* In2 Se1 Te1 [P63mc, No. 186], 2D slab, 2 layers: vdW-DF2 theoretical energy gap 0.27 eV
* Al4 Pt1 Ru3 [R-3m, No. 166]: DFT-r2SCAN theoretical energy gap 0.00 eV
* Au1 Cs5 O2 Te1 [P4/mmm, No. 123]: MS2 theoretical energy gap 1.39 eV
* Ga1 Rh1 Sr1 [P4/nmm, No. 129], (101)-oriented surface, 3.7 Å film: DFT (LDA) theoretical energy gap 0.00 eV
* Ba1 Cd1 [Pm-3m, No. 221], (110)-oriented surface, 5.9 Å film: DFT-HSE06 theoretical energy gap 0.00 eV
* B2 U1 [P6/mmm, No. 191], (10-11)-oriented surface, 11.0 Å film: HISS theoretical energy gap 0.00 eV; vs expt.: bulk B2 U1 (P6/mmm): band gap = 0 eV (a metal, no gap)
* Br3 Cs1 Mg1 [P63/mmc, No. 194], (10-10)-oriented surface, 19.6 Å film: DFT-PBEsol theoretical energy gap 4.18 eV
* Ba3 O2 [I41md, No. 109], (110)-oriented surface, 8.2 Å film: DFT-HSE06 theoretical energy gap 0.00 eV